Computed values

HSE06+D3(BJ) run on SnS2 [R-3m, rhombohedral] finished: theoretical smallest direct gap = 2.534 eV; vs lab value: SnS2 (CdI2 type, P-3m1): smallest direct gap = 2.88 eV (single crystal, forbidden direct transitions, optical absorption)
HSE12 run on ScLiRb2F6 [Fm-3m, cubic], same cell size and shape as Rb2LiGaF6 finished: theoretical smallest direct gap = 10.18 eV
PBE0+SOC run on CuCsSe [Cmcm, orthorhombic] finished: theoretical smallest direct gap = 3.408 eV, modulus of rigidity (Hill average) = 5.98 GPa, Young's modulus (Voigt–Reuss–Hill average) = 15.71 GPa, VRH Poisson's ratio = 0.313, longitudinal acoustic velocity (polycrystalline average) = 2.332 km s⁻¹, vt (polycrystal) = 1.216 km s⁻¹
GLLB-SC run on Ga2Te5 [I4/m, tetragonal], +1.5% uniaxial deformation along [100] finished: theoretical smallest direct gap = 1.832 eV; vs lab value: Ga2Te5 (I4/m): smallest direct gap = 1.36 eV (film, optical absorption corrected for scattering)
PBEsol+D3(BJ) run on ordered Ga0.5Al0.5Sb [P3m1, trigonal] (remark: doubtful: the gap is so narrow that the bands may be crossed or inverted) finished: theoretical smallest direct gap = 0.120 eV
LAK run on Li3PSe4 [P-43m, cubic], same cell size and shape as Li3PS4 finished: theoretical smallest direct gap = 2.288 eV
r2SCAN0 run on BaNiF6 [R-3m], -1% uniaxial strain along [1-100] finished: theoretical smallest direct gap = 4.930 eV
GGA-PBEsol run on AlO [Imm2, orthorhombic] finished: theoretical smallest direct gap = 2.374 eV